Computed values

Formula; Symmetry; Case; Functional; Remark; Theoretical bandgap energy [eV]; lab value
CuAu-ordered GaAlN2; P-4m2; -0.5% biaxial strain in the (110) plane; HSE06@PBE; -; 3.97; -
ordered BeI1.25Br0.75; P1, triclinic; -1.5% biaxial strain parallel to (001); revPBE+D3(BJ); -; 4.35; -
ordered W0.5Mo0.5SSe; P-6m2, hexagonal; -3% biaxial strain parallel to (0001); HSE06@PBE; -; 1.34; W0.5Mo0.5SSe (alloy, P63/mmc): optical gap 1.74 eV (nanostructure, UV-Vis absorbance)
bcc Fe; -; +4.5% biaxial strain parallel to (111); LDA; -; 0.00; unstrained Fe (Im-3m): band gap 0 eV (a metal, no gap)
In6PAs5; Cm, monoclinic; -4.5% biaxial strain parallel to (100); HSE; -; 0.59; -
ordered Si0.5Ge0.5; P-6m2, hexagonal; -2% [11-20] uniaxial strain; GGA-PBE; doubtful: the gap is so narrow that the bands may be crossed or inverted; 0.13; Si0.5Ge0.5 (alloy, amorphous): optical gap 1.43 eV (film, hydrogenated a-Si,Ge:H, about 50 at.% Ge, magnetron sputtered, Tauc plot)
HfSnO4; R-3m; -; r²SCAN; -; 2.32; -
beta-InSe; -; under 0.5 GPa pressure; HSE; -; 1.05; InSe (P63/mmc) at ambient pressure: band gap 1.27 eV (300 K, optical absorption)